First-principles data

According to PBE+D3(BJ), a sheet of TaMoS4 [Pm] (1 layer) has a density of electronic states g(E) within roughly 0.2 eV on either side of the Fermi level of 0.473 states/eV per atom.

In the lab, Fe (Im-3m) shows an ordered moment of 2.2 μB (for Fe, neutron scattering). At the GGA-PBEsol level, bcc Fe shows a density of electronic states g(E) within roughly 0.2 eV on either side of the Fermi level of 0.963 states/eV per atom, a mean carrier speed at the Fermi energy of 3.990 10⁵ m/s, a spin polarization near the Fermi level of 46.97 % and a highest spin magnetic moment among all atomic sites of 2.223 Bohr magnetons.

According to optB88-vdW, a 2D sheet of ReW2S6 [Cm] (1 layer) (remark: doubtful: the k-mesh, or the interpolation on it, may be too coarse) has a density of electronic states g(E) within roughly 0.2 eV on either side of the Fermi level of 0.550 states/eV per atom.

According to GGA-PBE, the (110) surface of VGeSi [F222] (6.1 Å film) has a density of electronic states g(E) within roughly 0.2 eV on either side of the Fermi level of 0.594 states/eV per atom.

Experimentally, PtCo (P4/mmm) has an ordered moment of 1.7 μB (powder, for Co, neutron diffraction). According to rev-vdW-DF2, PtCo [R-3m] has a density of electronic states g(E) within roughly 0.2 eV on either side of the Fermi level of 1.033 states/eV per atom, a mean carrier speed at the Fermi energy of 3.999 10⁵ m/s, a spin polarization near the Fermi level of -62.71 % and a highest spin magnetic moment among all atomic sites of 1.811 Bohr magnetons.

At the GGA-PBE level, the (10-10) surface of HfZrC2 [R-3m] (5.7 Å film) shows a density of electronic states g(E) within roughly 0.2 eV on either side of the Fermi level of 0.621 states/eV per atom.

At the GGA-PBEsol level, the (0001) surface of hcp Au (7.2 Å film) shows a density of electronic states g(E) within roughly 0.2 eV on either side of the Fermi level of 0.323 states/eV per atom.

According to PBE+D4, the (110) surface of AlAgLi2 [F-43m] (8.8 Å film) has a density of electronic states g(E) within roughly 0.2 eV on either side of the Fermi level of 0.311 states/eV per atom.

At the DFT-LDA level, NbSnS4 [C2/m] shows a density of electronic states g(E) within roughly 0.2 eV on either side of the Fermi level of 0.405 states/eV per atom.

At the GGA-PBEsol level, FeNiB2 [Amm2] shows a density of electronic states g(E) within roughly 0.2 eV on either side of the Fermi level of 0.457 states/eV per atom, a mean carrier speed at the Fermi energy of 2.972 10⁵ m/s, a spin polarization near the Fermi level of 5.28 % and a highest spin magnetic moment among all atomic sites of 0.930 Bohr magnetons.

According to r2SCAN meta-GGA, the (110) surface of B2 AlRu [Pm-3m] (6.4 Å film) has a density of electronic states g(E) within roughly 0.2 eV on either side of the Fermi level of 0.840 states/eV per atom.

At the GGA-PBEsol level, the (001) surface of CoFe4 [C2/m] (10.3 Å film) (remark: doubtful) shows a density of electronic states g(E) within roughly 0.2 eV on either side of the Fermi level of 2.095 states/eV per atom.

According to GGA-PBEsol, a slab cut parallel to the (001) plane of TaC (about 9 Å thick, with Nb for the outermost Ta) has a density of electronic states g(E) within roughly 0.2 eV on either side of the Fermi level of 0.415 states/eV per atom.

According to GGA-PBEsol, Zr2CN [R-3m] has a density of electronic states g(E) within roughly 0.2 eV on either side of the Fermi level of 0.251 states/eV per atom and a mean carrier speed at the Fermi energy of 8.159 10⁵ m/s.

According to vdW-DF-cx, the (010) surface of ordered RuP0.5As0.5 [Pmc21] (13.0 Å film) has a density of electronic states g(E) within roughly 0.2 eV on either side of the Fermi level of 0.510 states/eV per atom.

At the GGA-PBE level, VS2 [P-3m1] shows a density of electronic states g(E) within roughly 0.2 eV on either side of the Fermi level of 0.682 states/eV per atom and a mean carrier speed at the Fermi energy of 3.419 10⁵ m/s.